RbBS3 [P21/c]
functional: DFT (r2SCAN)
average nearest-neighbor distance for sulfur atoms: 1.924 Å

CuAu-ordered GaAs0.5P0.5
functional: DFT (PBE)
remark: doubtful
mean high-frequency relative permittivity: 13.21
directionally averaged long-wavelength refractive index: 3.635

LuNi2B2C (lutetium nickel borocarbide) [I4/mmm, No. 139], (100) surface, 3.4 Å thick film
functional: DFT (PBE)
density of states N(E) averaged over approximately E_F ± 0.2 eV: 0.515 states/eV per atom

Au [R-3m]
functional: DFT (PBE)
lattice constant a: 4.678 Å
lattice constant c: 2.852 Å
density: 18.16 g/cm^3
mean nearest-neighbour (NN) spacing: 2.852 Å
average nearest-neighbor distance around Au (CN = 8): 2.860 Å
expt.: Au (fcc, Fm-3m): density 19.29 g/cm³ (293 K)

ordered CdS0.75Se0.25 [Cm, No. 8]
functional: Stillinger-Weber (force field)
V/N: 26 Å^3/atom

As1 Sb1 Se1 Te2 [R3m, No. 160], freestanding sheet, 1L nanosheet
functional: PW91
calculated VBM–CBM gap: 0.8 eV

Bi3 S6 Sb1, freestanding sheet
functional: PBEsol+D3(BJ)
remark: doubtful
EA: 5.5 eV

C2 Ta1 V1 [R-3m, No. 166], substitutional niobium impurity at the tantalum site, 1/7 substitution
functional: DFT (LDA)
lattice constant a: 3.030 Å
lattice constant c: 14.65 Å
mean distance between the dopant and its 6 nearest neighbours: 2.178 Å
ΔV_atom/V_atom: 0.018 %

Zr2GeSiO8 [I-4], neutral O vacancy (next to 1 Si), 24-atom cell, from the pure elements
functional: DFT (PBEsol)
remark: doubtful: it includes the strain energy of another functional's geometry
defect formation energy: 5.9 eV

Hf2 Si8 Ti1 V1 [Cm, No. 8]
functional: DFT (r2SCAN)
density of states N(E) averaged over approximately E_F ± 0.4 eV: 0.357 states/eV per atom

Zn2SnGeO6 [R3]
functional: SevenNet-0 (machine-learned potential)
V/N: 11 Å^3/atom

lonsdaleite-type elemental tin (10-10) surface, H-terminated 4.0 Å slab
functional: DFT (PBEsol)
calculated VBM–CBM gap: 1.2 eV
expt.: bulk Sn (α (gray tin), Fd-3m): band gap 0.0 eV (zero-gap)

As3 Ba2 Bi1 Pd4 [I4mm, No. 107]
functional: rVV10
remark: doubtful: it includes the strain energy of another functional's geometry
formation enthalpy: -0.6 eV per atom

ordered Mg0.2Zn0.6Cd0.2O [Cm, No. 8]
functional: SevenNet-0 (machine-learned potential)
v_t (polycrystal): 2.582 km/s
Debye temperature from elastic constants: 366.5 K

rock-salt ThN [Fm-3m]
functional: DFT (PBEsol)
V/N: 17 Å^3/atom
expt.: volume 17.01 Å³/atom (diffraction)

ordered Sn0.25Ge0.5Si0.25O2 [C2, No. 5]
functional: rigid-ion Morse (force field)
Voigt–Reuss–Hill shear modulus: 20.61 GPa
aggregate Young's modulus Y (VRH): 32.89 GPa
maximum phonon frequency at Γ (simulation cell): 1061 1/cm